Simulation summary

* CrSe2 (R-3m): r2SCAN+rVV10 magnetic moment 0.76 μB per atom
* Ge₂MnSe₄ (R-3m, #166), at 3 gigapascals: r2SCAN+rVV10 magnetic moment 0.52 μB per atom
* ZrVSe2Te2 (P3m1): r2SCAN+rVV10 magnetic moment 0.20 μB per atom
* Cr3Si (Fm-3m), -1.6% uniaxial strain along [001]: DFT-LDA (remark: doubtful) magnetic moment 0.48 μB per atom
* TiAgAu (I4mm, #107), lattice fixed to that of TiPtAu: rev-vdW-DF2 magnetic moment 0.13 μB per atom
* Mn2CoSn (F-43m), -2.4% uniaxial strain along [111]: r2SCAN meta-GGA magnetic moment 2.25 μB per atom; vs observed: unstrained Mn2CoSn (F-43m): saturation moment per atom 0.745 μB (polycrystal, 5 K, SQUID)
* RhCu (Pm-3m): MS-PBEl magnetic moment 0.52 μB per atom
* Ti₃IrCo₂ (P4/mmm, #123): HSE06 hybrid DFT magnetic moment 0.42 μB per atom
* L21 Co₂FeAl, (001) in-plane biaxial strain of -3%: DFT (PBEsol) magnetic moment 1.23 μB per atom; vs observed: unstrained Co2FeAl (Fm-3m): saturation moment per atom 1.38 μB
* ThCr2Si2-type LaCo₂P₂, at 4 gigapascals: DFT (PBEsol) magnetic moment 0.16 μB per atom; vs observed: LaCo2P2 (tetragonal, I4/mmm) at ambient pressure: saturation moment per atom 0.156 μB (magnetic measurement)
* Gd₃RbNa₂S₆ (C2/m, #12): HSE06 hybrid DFT magnetic moment 1.75 μB per atom
* CsFeF6 (R-3m), on the lattice of CsOsF6: rSCAN magnetic moment 0.38 μB per atom
* Ni₂CuZn (C2/m, #12), lattice fixed to that of Ir₂CuZn: DFT (PBEsol) magnetic moment 0.07 μB per atom
* manganese monoselenide (R-3m, #166): WC magnetic moment 0.00 μB per atom
* OsGaCl6 (R-3m): AM05 (remark: not the ground state) magnetic moment 0.00 μB per atom
* cobalt(II) metaphosphate (P-31m, #162), lattice fixed to that of CoAs₂O₆: EV93 magnetic moment 0.33 μB per atom
* Ca₂Co₃Pt (R-3m, #166): r2SCAN+SOC magnetic moment 0.73 μB per atom
* Fe₂Co₃Sn (P-3m1, #164): TM magnetic moment 1.75 μB per atom
* Co2Si (Fm-3m): r2SCAN meta-GGA magnetic moment 0.30 μB per atom
* AlB2-type manganese diboride, [1-100] axis strained uniaxially by -0.75%: DFT (PBEsol) magnetic moment 0.00 μB per atom; vs observed: unstrained MnB2 (AlB2 type, P6/mmm): saturation moment per atom 0.0833 μB (bulk magnetic measurements)
* WCu₅ (R32, #155), lattice fixed to that of WPt₅: DFT (PBEsol) magnetic moment 0.17 μB per atom
* NbPt₂Ni (C2/m, #12): HSE06 hybrid DFT magnetic moment 0.26 μB per atom
* antiperovskite tetracobalt nitride, [111] axis strained uniaxially by -2%: WC magnetic moment 1.23 μB per atom
* Ni₈SnGe (C2/m, #12), lattice fixed to that of Pd₈SnGe: DFT (PBEsol) magnetic moment 0.16 μB per atom
* D022 VPt₃ (I4/mmm, #139), uniaxially strained by +1.5% along [110], zero transverse strain: optB88-vdW magnetic moment 0.16 μB per atom; vs observed: unstrained VPt3 (I4/mmm): saturation moment per atom 0.025 μB (4.2 K, high-field magnetization to 150 kOe)
* CaMn₂P₂ (P-3m1, #164), [0001] axis strained uniaxially by -1.5%: DFT-LDA magnetic moment 0.80 μB per atom
* CrGa₂Se₄ (P-3m1, #164): r2SCAN+rVV10 magnetic moment 0.55 μB per atom
* MnNi₂AuN (P4/mmm, #123): r2SCAN+rVV10 magnetic moment 0.84 μB per atom
* InCrO2 (R-3m), +1.5% biaxial strain in the (11-20) plane: HSE06 hybrid DFT magnetic moment 0.75 μB per atom
* BaMoF6 (R-3): DFT (PBEsol) magnetic moment 0.25 μB per atom
* MgMnP (P4/nmm, #129): r2SCAN+rVV10 magnetic moment 0.82 μB per atom
* AgNi5 (Pmmm), on the lattice of AgCu5: r2SCAN meta-GGA magnetic moment 0.60 μB per atom